In₂GaAlO₆ (space group P6̄m2, no. 187), neutral O-site vacancy (next to 1 Al), supercell size: 30 atoms by mBJ -> calculated largest gap near EF 1.759 eV, calculated highest occupied to lowest unoccupied eigenvalue gap 1.631 eV
Bi₂GeO₅ (space group Cmc2₁, no. 36) by r2SCAN -> calculated largest gap near EF 3.006 eV, calculated highest occupied to lowest unoccupied eigenvalue gap 3.006 eV [measured: Bi2GeO5 (orthorhombic, Cmc21): optical gap 3.35 eV (powder, nanostructure, from absorption edge near 370 nm, nanosheet microflowers, UV-vis diffuse reflectance)]
MgZnSe₂ (space group P3m1, no. 156), P atom occupying a Se lattice site (next to 1 Mg and 3 Zn), -0.8% (0001) epitaxial strain, dopant fraction 1/18 by r2SCAN -> calculated largest gap near EF 2.233 eV, calculated highest occupied to lowest unoccupied eigenvalue gap 0.000 eV
SnGeSSe (space group Pm), neutral S vacancy (next to 3 Sn), 32-atom cell by HSE06@PBE -> calculated largest gap near EF 0.594 eV, calculated highest occupied to lowest unoccupied eigenvalue gap 0.594 eV
Sn₃GeO₈ (space group Pmmm, no. 47), N atom occupying an O lattice site (site 4 of 4), site fraction 1/16 by PBEsol -> calculated largest gap near EF 0.752 eV, calculated highest occupied to lowest unoccupied eigenvalue gap 0.752 eV
InAlPSb (space group P3m1, no. 156) by r2SCAN -> calculated largest gap near EF 0.320 eV, calculated highest occupied to lowest unoccupied eigenvalue gap 0.320 eV
Ga₄Al₃As₇ (space group R3m, no. 160), Sn atom occupying an Al lattice site (site 2 of 3), site fraction 1/9 by HSE06 (remark: doubtful: the moment doesn't fit the electron count, so bands are partly filled on this k-mesh) -> calculated largest gap near EF 1.271 eV, calculated highest occupied to lowest unoccupied eigenvalue gap 0.000 eV, net spin magnetisation per cell 0.500 Bohr magnetons, largest on-site spin moment 0.068 Bohr magnetons
In₂Al₂As₃P (space group Fmm2, no. 42) by HSE06 -> calculated largest gap near EF 1.690 eV, calculated highest occupied to lowest unoccupied eigenvalue gap 1.690 eV
C (space group R-3m), N substituting for C, under +0.5% of biaxial strain in the (111) plane, 1 in 32 by mBJ -> calculated largest gap near EF 4.395 eV, calculated highest occupied to lowest unoccupied eigenvalue gap 0.000 eV [measured: undoped C (diamond, Fd-3m): band gap 5.4 eV (300 K)]
titanium nitride fluoride (TiNF) (space group I4₁md, no. 109), neutral F self-interstitial, supercell size: 30 atoms by PBEsol -> calculated largest gap near EF 1.766 eV, calculated highest occupied to lowest unoccupied eigenvalue gap 0.000 eV
aluminum phosphide (AlP) (space group Imm2, no. 44), neutral O at an interstitial site, -1% biaxial strain in the (110) plane, 32-atom supercell by r2SCAN -> calculated largest gap near EF 1.659 eV, calculated highest occupied to lowest unoccupied eigenvalue gap 1.659 eV [measured: undoped AlP (F-43m): band gap 2.45 eV (300 K, indirect absorption edge)]
GaAlN₂ (space group P3m1, no. 156), neutral Al-on-Ga antisite defect (site 2 of 2), supercell size: 32 atoms by PBE0@PBE -> calculated largest gap near EF 4.732 eV, calculated highest occupied to lowest unoccupied eigenvalue gap 4.732 eV